MgHfPd (P4/nmm) | BEEF-vdW | N(E) within ~0.2 eV of EF 0.564 states/eV per atom
CrC4 (P4/mnc) | r²SCAN | cell volume per atom 9.6 A^3/atom
Au4Ga3 (I4/mmm), in the Au4Al3 lattice | r²SCAN | mean nearest-neighbour (NN) spacing 2.643 Å | average Ga-site bond length (10 nearest neighbors) 2.785 Å
ordered Ba0.75Sr0.25Si2 (R32) | PET-OMAD-S (machine-learned potential) | cell volume per atom 24.3 A^3/atom
LiCu2Ni (P4/mmm) | PBEsol | N(E) within ~0.4 eV of EF 0.534 states/eV per atom | highest Γ-point phonon frequency of the simulation cell 463.4 cm^-1 | ΔE_mix vs. Pm-3m LiCu3 and Pm-3m LiNi3 -3.956 meV/atom
SbN9 (R-3), P = 4 GPa | LDA | calculated minimum direct band gap 2.336 eV
Ti2Mo (Cmcm) | HSEsol+SOC | cell volume per atom 15.9 A^3/atom
Ca2HgF6 (Immm), (001) in-plane biaxial strain of +2.4%, no out-of-plane cell relaxation | DD-RSH-CAM | calculated Eg 8.58 eV
KInSe2 (P-3m1) | vdW-DF3-opt1 | formation energy -0.91 eV per atom
Y3Zn2CdIn6 (C2/m), +2% uniaxial strain along [010], other dimensions held | SOGGA11 | N(E) within ~0.4 eV of EF 0.411 states/eV per atom | energy difference ΔE with respect to the unstrained lattice 1.518 meV/atom | uniaxial stress (+ tensile, − compressive) 1.787 GPa
W2GaC (R3m) | HSE06 | cell volume per atom 13.1 A^3/atom
rocksalt InTe | HSE03 | calculated Eg 0.00 eV [experiment: InTe (tetragonal TlSe-type, I4/mcm): band gap 0.4 eV (77 K, scanning tunnelling spectroscopy)]
KMgAgTe2 (I-4m2) | PBEsol | lowest zone-center optical phonon frequency (negative if imaginary) 50.33 cm^-1 | mean clamped-ion dielectric constant 6.518 | average lattice thermal conductivity at room temperature 0.611 W/mK | in-plane (⊥ c) lattice thermal conductivity at room temperature 0.712 W/mK | κL along the c axis at room temperature 0.408 W/mK | isotropic average of the lattice thermal conductivity tensor at room temperature in the absence of isotopic disorder 0.622 W/mK
L12 Pt3In | PBEsol | e-ph coupling constant 0.396 | 300 K electron mean free path 5.658 nm
HfZr2C3 (P3m1), -1.6% biaxial strain in the (0001) plane | PBEsol | cell volume per atom 15.6 A^3/atom
Pt2Ge (P63/mmc) | r²SCAN | density ρ 16.32 g/cm^3 | mean nearest-neighbour (NN) spacing 2.561 Å | cell length a 4.169 Å | cell parameter along the c axis 6.259 Å | average distance from the Pt site to its first coordination shell 2.856 Å
MgLu3O (Pm-3m), in the MgLa3O lattice | HSE06 | calculated Eg 0.00 eV
costibite CoSbS | r²SCAN | N(E) within ~0.2 eV of EF 0.069 states/eV per atom
Pd4AuIn (C2/m), P = 12 GPa | PBEsol (remark: without LO-TO splitting) | highest Γ-point phonon frequency 233 cm^-1
GaAlNP (P-4m2) | vdW-DF3-opt1 | calculated Eg 0.00 eV
TaRuN (P4/nmm) | PBEsol+DMFT | largest screened d-shell local moment in the paramagnetic phase 0.187 μB | highest instantaneous on-site magnetic moment of the d electrons 1.504 μB | quasiparticle mass enhancement factor m*/mb 1.224
CsNaO2Cl (Cm) | PBEsol | Debye characteristic temperature from elastic data 178.1 K
Au3Ag2 (C2/m) | r²SCAN | lowest zone-center optical phonon frequency (negative if imaginary) 59.25 cm^-1
Ag2Ga2STe3 (P3m1) | PBEsol+D3(BJ) (remark: doubtful: it includes the strain energy of another functional's geometry) | formation energy 0.07 eV per atom
V2CrS6 (P-31m) | LDA | N(E) within ~0.4 eV of EF 0.704 states/eV per atom | spin polarisation near the Fermi level -5.64 % | largest on-site spin moment 1.855 μB
Nb2HfC3 (Immm) | SOGGA | formation energy -0.78 eV per atom
Zn4N (Pm-3m) | r²SCAN | cell length a 4.109 Å | density ρ 6.593 g/cm^3 | mean nearest-neighbour (NN) spacing 2.225 Å | average bond length from Zn to its 2 closest atoms 2.267 Å
LiClF2 (P63/mmc) | r²SCAN | calculated Eg 1.93 eV
Zn6Se5Te (P3m1) | r²SCAN | cell volume per atom 23.7 A^3/atom
TiNb2MoN4 (Pmm2) | PBEsol | cell volume per atom 10.0 A^3/atom
CaNiLiGa (R3m), on the lattice of SrNiLiGa | PET-OMat-S (machine-learned potential) (remark: without LO-TO splitting) | highest Γ-point phonon frequency 361 cm^-1
Ta2Ru (P4/mmm) | SevenNet-l3i5 (machine-learned potential) | formation energy -0.26 eV per atom